Compound, Symmetry, Case, Method, Remark, Result, expt.
Ba8HfTi7O24, No. 107, -, "HSE06 (on a learned potential's structures, which DFT didn't relax again where its forces were small, with any size correction from that potential's own relaxations, and in HSE06's lattice)", here with no correction for the supercell's size, HSE06 migration energy for vacancy-mediated O diffusion along the most favorable pathway 0.63 eV, -
RbNdTe2, No. 166, -, HSE06 hybrid DFT, 4f levels left out, theoretical E_g 1.91 eV, -
SmCu6In6, No. 71, -, r2SCAN meta-GGA, -, bulk modulus B 97 GPa, -
Ir4Sn5, No. 116, -, r2SCAN+rVV10, -, average volume per atom 19.8 Å³ per atom, -
Zr4Re2N, Fd-3m, -, r2SCAN meta-GGA, -, elastic shear modulus 83 GPa; Young's modulus E 218 GPa, -
thallium(I) fluoride, No. 221, -, r2SCAN+rVV10, -, E_form -1.80 eV/atom, TlF (Pbcm): formation enthalpy -324.7 kJ/mol (298 K)
Cd2CoTeO6, No. 14, -, r2SCAN+U, -, largest site-resolved magnetic moment 2.62 Bohr magnetons; saturation magnetisation μ_0M_s 0.00 T; energy of the lowest non-ferromagnetic order relative to the ferromagnetic state -4 meV per magnetic atom, -
CaAl5, No. 191, (20-21)-oriented surface, r2SCAN+rVV10, -, WF 3.58 eV, -
RbKTe2, No. 26, -, r2SCAN+rVV10, -, average volume per atom 36.8 Å³ per atom, -
Rh3B, Pnma, (110) surface, r2SCAN meta-GGA, -, specific surface energy 2.27 J/m2, -
yttrium dialuminide, No. 65, -, r2SCAN meta-GGA, -, root-mean-square Fermi speed ⟨v_F²⟩^(1/2) 5.01 10⁵ m/s; a-axis plasma energy ħω_p 3.41 eV; plasma frequency ω_p along b 4.98 eV; plasma frequency along the c axis 3.57 eV, -
BaSrNb4N8, P-31m, "ion: Cu, by: interstitial, directions: 1", "a search for hops corrected in HSE06 (with a learned potential, which alone relaxed some or all structures)", -, copper interstitial migration energy along the most favorable pathway (HSE06) 0.754 eV, -
Ni8Ge, No. 139, (301)-oriented surface, RPBE, -, ΔE_O (RPBE) 0.187 eV, -
CaZnSiO4·H2O, Cc, -, PBE0, -, net magnetization 0.00 Bohr magnetons per atom, -
Ga16Al15BAs32, No. 121, -, r2SCANh, -, theoretical energy gap including spin-orbit interaction 1.85 eV; crystallographic density D_x 4.56 g cm⁻³; formation energy with respect to competing phases 20 meV atom⁻¹, -
VMnCoGa, No. 215, -, r2SCAN meta-GGA, -, E_form -0.26 eV/atom, -
lithium aluminum molybdate, No. 2, -, "r2SCAN+rVV10, without spin-orbit coupling, over all directions", -, average electron effective mass 16.35 m_0, -
Zr10Sn3Bi3, No. 189, -, r2SCAN+rVV10, -, net magnetization 0.00 Bohr magnetons per atom, -
BaCu10P4, No. 12, -, DFT (PBEsol), -, crystallographic density D_x 7.19 g cm⁻³; formation energy with respect to competing phases 13 meV atom⁻¹; total DOS at the Fermi energy 0.25 per eV per atom, -
CuPd5Se8, No. 12, (100)-oriented surface, r2SCAN meta-GGA, -, specific surface energy 0.46 J/m2, -
Zr2Nb2C3, No. 12, -, r2SCAN meta-GGA, -, average volume per atom 13.8 Å³ per atom, -
IrSe2, Pnma, -, r2SCAN meta-GGA, -, average volume per atom 19.8 Å³ per atom, volume 19.35 Å³/atom (diffraction)
Sc2RuHg, No. 123, -, r2SCAN meta-GGA, -, theoretical E_g 0.00 eV, -
n = 3 Ruddlesden–Popper Sr4Ti3O10, -, bromine interstitial (Br_i), "the study of a defect (r2SCAN, against HSE06's band edges)", -, "defect formation energy E_f (E_F at midgap, most favorable chemical potentials) 5.19 eV; interstitial formation energy at mid-gap (elemental reference) 4.05 eV", -
Sr6BiAl(BO3)6, No. 148, -, r2SCAN meta-GGA, -, crystallographic density D_x 4.68 g cm⁻³; formation energy with respect to competing phases -11 meV atom⁻¹; atomisation energy per atom 6.21 eV/atom, -
Fe7Pt6, No. 166, fluorine interstitial (F_i), r2SCAN meta-GGA, -, binding energy E_b of one inserted F atom -0.38 eV; partial atomic volume of a single added F atom 18.1 Å³; F-induced change in net cell magnetic moment (one atom added) 2.11 Bohr magnetons, -
tetragonal silicon disulfide, -, -, B3LYP, -, E_form -0.69 eV/atom, "SiS2 (Ibam): formation enthalpy -250.6 kJ/mol, or -0.8658 eV/atom (298 K)"
MgBe2N2, No. 164, -, HSE06 hybrid DFT, -, theoretical smallest direct gap 6.56 eV, -
BiMg3V16O36, No. 1, -, r2SCAN+U, the magnetic order is undecided, largest site-resolved magnetic moment 1.29 Bohr magnetons; saturation magnetisation μ_0M_s 0.23 T; energy of the lowest non-ferromagnetic order relative to the ferromagnetic state -1 meV per magnetic atom, -
LiCd2GaTe4, No. 82, -, HSE06 hybrid DFT, -, theoretical E_g 1.92 eV, -
YTa(AsO4)2(SO4), Cc, -, r2SCAN meta-GGA, -, E_form -2.11 eV/atom, -
zincblende beryllium telluride, -, -, "HSE06 with spin-orbit coupling where it matters, at 300 K", -, "m*_DOS,h (HSE06) 0.64 m_0", -